When orthorhombic ordered Hf0.25Ti0.75Ge (space group Pmmm) is calculated with DFT-PBEsol, the volume is 16.2 Å³ per atom.

We ran r2SCAN+D4 on cubic BaAuAlH6 (space group F-43m) and found that its volume is 12.7 Å³ per atom.

When cubic IrIn2 (space group Fm-3m) is calculated with vdW-DF2, the volume is 24.1 Å³ per atom.

We ran DFT-r2SCAN on trigonal lithium hexafluorohafnate (space group P-31m) (at 3 GPa) and found that its volume is 10.4 Å³ per atom. Experimentally, Li2HfF6 (P-31m) at ambient pressure has a volume of 11.06 Å³/atom (293 K, diffraction).

We ran PET-OMat-S (machine-learned potential) on trigonal Ta2W3Mo4 (space group P-3m1) and found that its volume is 16.4 Å³ per atom.

When orthorhombic Ba3GeAlSn2 (space group Imm2) (-1.5% uniaxial strain along [100]) is calculated with DFT-r2SCAN, the volume is 34.8 Å³ per atom.

We ran mBEEF on B2 NiTi and found that its volume is 13.2 Å³ per atom. When NiTi (P21/m) is measured, the volume is 13.69 Å³/atom (diffraction).

When trigonal HfTaSnS6 (space group P3m1) is calculated with r2SCAN+D3(BJ), the volume is 21.5 Å³ per atom.

We ran DFT-HSE06 on orthorhombic ordered Ga0.8Al0.2As0.6Sb0.4 (space group Imm2) and found that its volume is 25.2 Å³ per atom.

When orthorhombic Y4Al5Zn (space group Amm2) (+0.5% uniaxial strain along [100]) is calculated with DFT-PBEsol, the volume is 21.6 Å³ per atom.

We ran HSE06+D3 on C10H15N3O8 (space group P1) and found that its volume is 8.5 Å³ per atom. Experiment gives it a volume of 8.78 Å³/atom (291 K, diffraction).

When orthorhombic Fe8Mn3Pt2Ni3 (space group Amm2) is calculated with DFT-PBEsol (remark: doubtful), the volume is 11.5 Å³ per atom.

We ran LDA+U on hexagonal americium tribromide (space group P63/m) and found that its volume is 27.3 Å³ per atom.

When cubic Cs2LiOsC6N6 (space group Fm-3m) is calculated with MS1, the volume is 19.6 Å³ per atom.

We ran DFT-PBEsol on tetragonal Sc2ZnAl (space group P4/mmm) and found that its volume is 18.4 Å³ per atom.

We ran PET-OMat-S (machine-learned potential) on tetragonal CaAuGa6 (space group P4/mmm) (at 15 GPa) and found that its volume is 17.0 Å³ per atom.

When AgGaTe2 (space group Amm2) is calculated with DFT-PBEsol, the volume is 30.3 Å³ per atom. Experiment gives AgGaTe2 (I-42d) a volume of 29.51 Å³/atom (diffraction).

When cubic CaFe3O4 (space group Pm-3m) (spins parallel) is calculated with DFT (LDA), the volume is 10.1 Å³ per atom.

When NbPdSi (space group Pnma) (+1% biaxial strain in the (001) plane) is calculated with DFT-r2SCAN, the volume is 15.2 Å³ per atom.

We ran SevenNet-l3i5 (machine-learned potential) on Hg2Zn2S3Te (space group R3m) and found that its volume is 25.3 Å³ per atom.

We ran DFT-r2SCAN on tetragonal AuAlTi2O6 (space group P4/mmm) (at 6 GPa) and found that its volume is 10.7 Å³ per atom.

When tetragonal W2Ir3Zn (space group P4/mmm) is calculated with DFT-PBEsol, the volume is 14.4 Å³ per atom.

We ran PET-OMat-S (machine-learned potential) on Cd4SSeTe2 (space group Amm2) and found that its volume is 32.0 Å³ per atom.

We ran SevenNet-l3i5 (machine-learned potential) on orthorhombic Yb3Ag2HgGe3 (space group Ima2) and found that its volume is 22.0 Å³ per atom.